Simulation summary

## MgO
PBE+D3 results
hole mass (harmonic mean over directions): 0.858 m_e
shear modulus (Hill average): 126.9 GPa
Young's modulus (Hill average): 299.9 GPa
elastic constant C11: 296.7 GPa
elastic constant C12: 87.09 GPa
experiment: shear modulus 129 GPa (isotropic-solid value), Young's modulus 300 GPa (cubic, polycrystal, 293 K), C11 289.2 GPa (rock-salt, single crystal, 293 K), C12 94 GPa

## Sn₄Se₃S (space group Pm3̄m), cell parameters taken from Pb₄Se₃S
HSE06 results
remark: doubtful: the step to a band edge, which was taken from another method's bands, may not hold here
calculated band gap: 0.00 eV
experiment: unstrained Sn4Se3S (alloy, Pnma): band gap 0.99 eV (77 K)

## Ba₂SrTi₃O₉ (space group Cmmm), biaxially strained by +1% in the (001) plane
rigid-ion Morse (force field) results
energy relative to the unstrained cell: 1.669 meV/atom
mean in-plane stress, positive in tension: 2.109 GPa

## SnSi4Ge5 (space group I-4m2)
PBE results
elastic Debye temperature: 391.1 K

## TaVO5 (space group I4mm)
PBE results
remark: doubtful: it includes the strain energy of another functional's geometry
formation energy: -2.40 eV per atom

## In₈P₇As (space group R3), uniaxial strain ε = -1.2% along [0001]
GFN1-xTB (tight binding) results
volume: 23.7 Å³ per atom

## Zn₂SeTe (space group P3m1)
PBEsol results
remark: without LO-TO splitting
highest zone-center phonon frequency: 212 cm⁻¹

## RuCo₂Pd₂Si₁₀ (space group I4mm), at 12 GPa
PBE results
volume: 13.6 Å³ per atom

## Cr₅Te₈ (space group P3̄m1)
LDA results
volume: 23.3 Å³ per atom

## Na₆PBi (space group P6̄m2), biaxially strained by +0.75% in the (0001) plane
PBEsol0 results
calculated smallest direct gap: 0.969 eV

## HfWO₅ (space group I4mm), at 6 GPa
PET-MAD-S 1.6 (machine-learned potential) results
volume: 18.2 Å³ per atom

## AuAlSe2 (space group P-3m1)
LDA results
volume: 19.2 Å³ per atom

## SnGeSTe (space group Cm), -3% uniaxial strain along [010], other dimensions held
PBE results
energy relative to the unstrained cell: 6.268 meV/atom
uniaxial stress, positive in tension: -2.465 GPa

## WMoSe₄ (space group P6̄m2), biaxially strained by -0.8% in the (0001) plane
PBE0@PBE results
calculated band gap: 1.87 eV
experiment: Mo0.5W0.5Se2 (monolayer, P63/mmc): optical gap 1.57 eV (monolayer, 300 K, photoluminescence)

## V₂SiO₂, ultrathin sheet
BLYP results
density of states within about 0.2 eV of the Fermi level: 0.670 states/eV per atom
spin polarisation near the Fermi level: 45.26 %
largest spin moment on one atom: 1.527 μB

## CdGeNSb (space group P3m1), cell parameters taken from CdTiNSb
PBE results
mean distance to the nearest neighbour: 2.196 Å
mean distance from the Ge site to its first shell of neighbours: 1.836 Å